First-principles data

Calculations on Al4 Co1 Ru3 [I4/mmm] (+1% biaxial strain in the (110) plane) with r2SCAN meta-GGA yield a theoretical band gap of 0.00 eV. With DFT (PBEsol), we obtain for LaY5Bi6 [C2/m] (-2.4% uniaxial strain along [100], other dimensions held) a theoretical band gap of 0.00 eV. Calculations on Mo1 O3 [Cmcm] (+0.5% uniaxial strain along [010]) with HSE06 hybrid DFT yield a theoretical band gap of 1.10 eV. Experiment gives unstrained Mo1 O3 (orthorhombic alpha-Mo1 O3, Pnma) a band gap of 3.2 eV. Calculations on Cu2 Lu1 O2 Sc1 Se2 [P4mm] (at 20 GPa) with HSE06 hybrid DFT yield a theoretical band gap of 2.66 eV. Calculations on orthorhombic perovskite BaTiO3 with PBEsol+D3(BJ)-ATM yield a theoretical band gap of 2.04 eV. In the lab, BaTiO3 (P4mm) shows a band gap of 3.23 eV. Calculations on F3 Lu1 [P63/m] with OFR2 yield a theoretical band gap of 7.64 eV. Calculations on Ba1 P10 Si7 [P1] (+0.8% biaxial strain in the (001) plane) with PBEsol+D3 yield a theoretical band gap of 0.68 eV. With HSE06 hybrid DFT, we obtain for Nb5 Ti4 [P-3m1] a theoretical band gap of 0.00 eV. Calculations on Se [C2221] (+1% uniaxial strain along [100]) with CAM-B3LYP yield a theoretical band gap of 4.37 eV. As measured, unstrained Se (phase not stated) has a band gap of 1.86 eV (single crystal, indirect). Calculations on BaPdRhGe2 [F222] (at 1.5 GPa) with DFT (PBEsol) yield a theoretical band gap of 0.00 eV. With GW (G0W0 from PBE), we obtain for Br1 In1 [Cmcm] a theoretical band gap of 1.31 eV. In experiments on it, the band gap is 2.13 eV (single crystal, 2 K, wavelength-modulated absorption). Calculations on B8 Cr1 W1 [Pmn21] (at 12 GPa) with HSE06 hybrid DFT yield a theoretical band gap of 0.00 eV. With AM05, we obtain for Cd1 Po1 [F-43m] a theoretical band gap of 0.00 eV. With SCAN, we obtain for Mg2 O5 Sc2 [P63/mmc] a theoretical band gap of 3.32 eV. With HSEsol, we obtain for Ag1 Cd1 In1 Mg1 S4 [Cm] (+1.8% shear strain between [001] and [010]) a theoretical band gap of 1.43 eV. Calculations on Fe2 Ni3 Pd3 [Pm] (+0.75% biaxial strain in the (001) plane) with TASK yield a theoretical band gap of 0.00 eV. Calculations on Cl1 H2 I3 La1 Sc1 [P3m1] with rVV10 yield a theoretical band gap of 1.65 eV. With MS-B86bl, we obtain for Ni8B3C [P422] (+2.4% biaxial strain in the (110) plane) a theoretical band gap of 0.00 eV. With DFT (PBEsol), we obtain for T′-La2CuO4 [I4/mmm] (-0.8% biaxial strain in the (100) plane) a theoretical band gap of 0.00 eV. With PBE0, we obtain for ScBi3Sb2S9 [P3m1] a theoretical band gap of 1.68 eV. Calculations on Al4 Co4 Ir2 Ni1 Pt1 Ti4 [I-42m] (+1% uniaxial strain along [001]) with PBEsol+DMFT yield a theoretical band gap of 0.00 eV. With SCAN0, we obtain for Ba2TeSe [P4/mmm] a theoretical band gap of 2.54 eV. With r2SCAN+rVV10, we obtain for Ba6 Mg1 O2 Pb1 [Fm-3m] a theoretical band gap of 0.00 eV. Calculations on Sr2MgH6 [P-3m1] (+2% uniaxial strain along [11-20]) with DD-PBE0 yield a theoretical band gap of 3.99 eV. With HSE06+D3(BJ), we obtain for Nb3 S8 Ti1 [P-3m1] (-3% biaxial strain in the (0001) plane, other dimensions held) a theoretical band gap of 0.00 eV. Calculations on Ni7 W1 [P-6m2] (-3% uniaxial strain along [1-100]) with r2SCAN meta-GGA yield a theoretical band gap of 0.00 eV. With DFT (PBEsol), we obtain for Ga1 In1 Sb7 Sc5 [R3m] (on the lattice of InGaAl5Sb7) a theoretical band gap of 0.47 eV. With DD-r2SCANH, we obtain for Al2 As3 B1 [Imm2] a theoretical band gap of 1.47 eV. With rev-vdW-DF2, we obtain for Al2 B3 N3 P2 [R3m] a theoretical band gap of 0.00 eV. Calculations on Mg8SSe7 [P3m1] with PBE0 yield a theoretical band gap of 4.39 eV. With rev-vdW-DF2, we obtain for Hf3 S5 Se3 Sn1 [P3m1] a theoretical band gap of 0.33 eV. Calculations on Ag1 Zn5 [F-43m] with HSE12s yield a theoretical band gap of 0.00 eV.